1. Sn2Fe5HfGe2 (Cm), +3% (100) biaxial strain, out-of-plane dimension fixed: GGA-PBE net spin moment 0.9 μ_B/atom
2. Cu2Ni4PtCo (P3m1), under an applied pressure of 2.5 GPa: GGA-PBEsol net spin moment 0.5 μ_B/atom
3. MnTaB4 (R3m), (0001)-plane biaxial strain: -2%: GGA-PBE net spin moment 0.2 μ_B/atom
4. CrVO4-type ferric orthophosphate, antiferromagnetic order between adjacent (001) planes: LDA net spin moment 0.0 μ_B/atom
5. antiperovskite GaMn3C: GGA-PBE net spin moment 0.8 μ_B/atom; vs measured: saturation moment per atom = 0.6622 μB (powder, in a saturating field, 4.2 K, high-field magnetisation)
6. YGdSi4 (I-4m2): GGA-PBEsol net spin moment 1.1 μ_B/atom
7. CuVCl2F (C2/m): HSE net spin moment 0.0 μ_B/atom
8. La2ScFeO6 (R-3), at 5 GPa: GGA-PBE net spin moment 0.5 μ_B/atom
9. Fe7O8 (R-3m), -3% uniaxial deformation along [0001]: LDA net spin moment 0.2 μ_B/atom
10. VCdO3 (Cmcm), optimized starting from the Cmc2_1 phase: r²SCAN net spin moment 0.2 μ_B/atom; vs measured: VCdO3 (Pnma): net moment = 0.2 μB/atom (roughly, at 2 K, by SQUID magnetometry, on a polycrystal)
11. SnGa2V5 (Fmmm): GGA-PBE net spin moment 0.0 μ_B/atom
12. Ni8PdPtFe2 (Pm), -4.5% uniaxial deformation along [001]: GGA-PBE net spin moment 0.9 μ_B/atom
13. Fe2O3 (R-3c), +0.5% uniaxial strain along [1-100]: GGA-PBE net spin moment 0.4 μ_B/atom; vs measured: unstrained Fe2O3 (α (hematite), R-3c): saturation moment per atom = 0.002 μB (in a saturating field, along perpendicular to [111], weak ferromagnetic moment of canted antiferromagnet)
14. CrNbHfN3 (P3m1), +2% uniaxial deformation along [0001]: r²SCAN net spin moment 0.4 μ_B/atom
15. CaMn2Si4O12 (C2): HSE03 net spin moment 0.4 μ_B/atom
16. Ni2Ca (Fd-3m), in the CaPd2 lattice: GGA-PBE net spin moment 0.1 μ_B/atom
17. NiFe (P-6m2), -2.4% uniaxial strain along [1-100]: GGA-PBEsol net spin moment 1.5 μ_B/atom; vs measured: unstrained NiFe (alloy, Fm-3m): saturation moment per atom = 1.64 μB (magnetic induction)
18. ilmenite-type manganese metastannate (R-3), (0001)-plane biaxial strain: -2.25%: HSE net spin moment 0.0 μ_B/atom
19. Ni3PdFe3Mn (P4mm): GGA-PBE (remark: doubtful) net spin moment 1.8 μ_B/atom
20. VNiP (F-43m), +3.6% shear strain between [001] and [110]: GGA-PBEsol net spin moment 0.6 μ_B/atom
21. NaNiCrF6 (P42nm): PBE+U net spin moment 0.6 μ_B/atom
22. Cr3KO8 (C2/m), +2% uniaxial deformation along [001]: GGA-PBE net spin moment 0.2 μ_B/atom
23. L12 Fe3Ge: PW91 net spin moment 1.6 μ_B/atom; vs measured: saturation moment per atom = 1.65 μB (cubic)
24. Al2CuCo (P4/mmm): GGA-PBEsol net spin moment 0.1 μ_B/atom
25. OsHgSr2O6 (Fm-3m): GGA-PBE net spin moment 0.2 μ_B/atom
26. NiCdO4 (Amm2): rev-vdW-DF2 net spin moment 0.0 μ_B/atom
27. cobalt monoaluminide (R-3m), (0001)-plane biaxial strain: +0.5%: r2SCAN+rVV10 net spin moment 0.8 μ_B/atom
28. Mn2BaAs2O8 (R-3): r²SCAN net spin moment 0.0 μ_B/atom
29. Li4VO4 (Cmcm): r²SCAN net spin moment 0.1 μ_B/atom
30. CoCu (P-6m2), -2.4% biaxial strain in the (11-20) plane: WC net spin moment 0.8 μ_B/atom
31. Sb2RuFeO6 (C2/m), under an applied pressure of 20 GPa: GGA-PBE (remark: doubtful) net spin moment 0.3 μ_B/atom
32. NbFePb2O6 (P4/mmm): GGA-PBEsol net spin moment 0.3 μ_B/atom